Computed values

DFT (r2SCAN) predicts that CaMg5As4 (P-3m1) (remark: without LO-TO splitting) has a highest zone-center phonon frequency of 290 cm⁻¹.

HISS gives D03 Fe3Ge (remark: doubtful: the run may have ended in a false, metastable or unconverged electronic or spin state; without LO-TO splitting) a highest zone-center phonon frequency of 250 cm⁻¹.

rVV10 predicts that TiWS2Se2 (P-3m1) (pressurized to 6 GPa) (remark: without LO-TO splitting) has a highest zone-center phonon frequency of 371 cm⁻¹.

DFT (r2SCAN) predicts that Ba4Te3O (Pm-3m) (remark: without LO-TO splitting) has a highest zone-center phonon frequency of 130 cm⁻¹.

DFT (PBEsol) gives CdSn3TeSSe2 (Amm2) (cell parameters taken from CdZn3TeSSe2) (remark: without LO-TO splitting) a highest zone-center phonon frequency of 293 cm⁻¹.

rVV10 gives Ga2SeS (R3m) (ε_[1-100] = -1%, uniaxial) (remark: without LO-TO splitting) a highest zone-center phonon frequency of 326 cm⁻¹. When unstrained GaSe0.5S0.5 (alloy, layered hexagonal, P63/mmc) is measured, the highest zone-centre phonon is 340 cm⁻¹ (Raman spectroscopy).

optB88-vdW predicts that CaLaPt2As2 (P-3m1) (remark: without LO-TO splitting) has a highest zone-center phonon frequency of 210 cm⁻¹.

hybrid DFT (HSE06) predicts that Ti3C2N (P-3m1) (ε_[1-100] = +2.4%, uniaxial) (remark: without LO-TO splitting) has a highest zone-center phonon frequency of 719 cm⁻¹.

DFT (PBEsol) gives Ca2Sn3O8 (C2/m) (pressurized to 15 GPa) (remark: without LO-TO splitting) a highest zone-center phonon frequency of 672 cm⁻¹.

DFT (r2SCAN) predicts that CdGe4Te5 (I4/mmm) (on the lattice of CdSn4Te5) (remark: without LO-TO splitting) has a highest zone-center phonon frequency of 159 cm⁻¹.

DFT (PBEsol) gives Cd3MgS2Te2 (R3m) (remark: without LO-TO splitting) a highest zone-center phonon frequency of 359 cm⁻¹.

DFT (r2SCAN) predicts that MgZnGeS4 (I-4) (remark: without LO-TO splitting) has a highest zone-center phonon frequency of 388 cm⁻¹.

hybrid DFT (HSE06) predicts that AgGaAl5 (P4/mmm) (remark: without LO-TO splitting) has a highest zone-center phonon frequency of 288 cm⁻¹.

MACE-MPA-0 (machine-learned potential) gives Y3Sb2S (P-3m1) (remark: without LO-TO splitting) a highest zone-center phonon frequency of 207 cm⁻¹.

DFT (r2SCAN) predicts that La3FeSb (P4mm) (remark: doubtful; without LO-TO splitting) has a highest zone-center phonon frequency of 158 cm⁻¹.

hybrid DFT (HSE06) predicts that Ti2N (dititanium nitride) (P-3m1) (cell parameters taken from Hf2N) (remark: without LO-TO splitting) has a highest zone-center phonon frequency of 433 cm⁻¹.

PET-OMAD-S (machine-learned potential) predicts that WMoGeSi3 (Cm) (remark: without LO-TO splitting) has a highest zone-center phonon frequency of 404 cm⁻¹.

DFT (r2SCAN) predicts that MgScNi (I4mm) (remark: without LO-TO splitting) has a highest zone-center phonon frequency of 282 cm⁻¹.

MACE-MPA-0+D3(BJ) (machine-learned potential) predicts that Na4AuI2Cl (P2/m) (remark: without LO-TO splitting) has a highest zone-center phonon frequency of 201 cm⁻¹.

BLYP predicts that AgCu (P63/mmc) (remark: without LO-TO splitting) has a highest zone-center phonon frequency of 228 cm⁻¹.

Stillinger-Weber (force field) gives Hg4SeTe3 (Amm2) (remark: without LO-TO splitting) a highest zone-center phonon frequency of 200 cm⁻¹.

GAM gives BaMgTl2Cl6 (R-3) (remark: without LO-TO splitting) a highest zone-center phonon frequency of 240 cm⁻¹.

hybrid DFT (HSE06) predicts that GaMoO4F (P4/nmm) (remark: without LO-TO splitting) has a highest zone-center phonon frequency of 1030 cm⁻¹.

DFT (PBEsol) gives Ag2CuIn (I4/mmm) (on the lattice of Pd2CuIn) (remark: without LO-TO splitting) a highest zone-center phonon frequency of 220 cm⁻¹.

DFT (PBEsol) predicts that HfW2NbSi4 (Pm) (remark: without LO-TO splitting) has a highest zone-center phonon frequency of 431 cm⁻¹.

hybrid DFT (HSE06) predicts that MgAg2SnTe4 (I-4) (ε_[100] = -1.2%, uniaxial) (remark: without LO-TO splitting) has a highest zone-center phonon frequency of 246 cm⁻¹.

r2SCAN+D3(BJ) gives Cu2Ga2S3Te (P3m1) (remark: without LO-TO splitting) a highest zone-center phonon frequency of 288 cm⁻¹.

PET-OMat-S+D3(BJ) (machine-learned potential) predicts that Ga4BSb5 (I-4m2) (remark: without LO-TO splitting) has a highest zone-center phonon frequency of 479 cm⁻¹.

DFT (PBEsol) predicts that Na2PbSe2O8 (R-3m) (remark: without LO-TO splitting) has a highest zone-center phonon frequency of 860 cm⁻¹.

DFT (PBEsol) gives Ga3Al3P4Bi2 (Pmm2) (remark: without LO-TO splitting) a highest zone-center phonon frequency of 429 cm⁻¹.

DFT (PBEsol) gives ZrRuAuZn (Pmmm) (remark: without LO-TO splitting) a highest zone-center phonon frequency of 217 cm⁻¹.

DFT (r2SCAN) predicts that HgZn2Te3 (P3m1) (+1.2% shear strain between [1-100] and [11-20]) (remark: without LO-TO splitting) has a highest zone-center phonon frequency of 184 cm⁻¹.